We ran r²SCAN on LiSnF3 [R3m] and found that its volume is 13.4 Å³/atom. When tetragonal Ru₂SiB₂ [I4/mmm] is calculated with r²SCAN, the volume is 10.3 Å³/atom. We ran r²SCAN on orthorhombic tantalum cobalt phosphide TaCoP [Pnma] and found that its volume is 12.5 Å³/atom. When tetragonal Nb₃Mn₈Al₅ intermetallic [I4/mmm] is calculated with r²SCAN, the volume is 14.8 Å³/atom. We ran r2SCAN+rVV10 on hexagonal potassium platinum sulfide K₂PtS₂ [P6̄2m] and found that its volume is 24.6 Å³/atom. Measurements on K2PtS2 (Immm) find a volume of 23.82 Å³/atom (diffraction). We ran r²SCAN on orthorhombic MgNi₁₁ intermetallic [Cmmm] and found that its volume is 10.9 Å³/atom. We ran r²SCAN on rhombohedral Ho₂S₃ (diholmium trisulfide) [R3̄c] and found that its volume is 24.9 Å³/atom. We ran r²SCAN on monoclinic lithium neodymium sulfide LiNdS₂ [C2/m] and found that its volume is 22.5 Å³/atom. When orthorhombic sodium lanthanum cobalt oxide NaLaCo₂O₆ [I222] is calculated with r²SCAN, the volume is 10.6 Å³/atom. When AcFeSi [P4/nmm] is calculated with r2SCAN+rVV10, the volume is 22.2 Å³/atom. We ran HSE on monoclinic lithium cobalt indium oxide Li₂CoInO₄ [C2/m] and found that its volume is 9.4 Å³/atom. We ran GGA-PBE on La3Ir4Si3 [Cmcm] and found that its volume is 20.7 Å³/atom.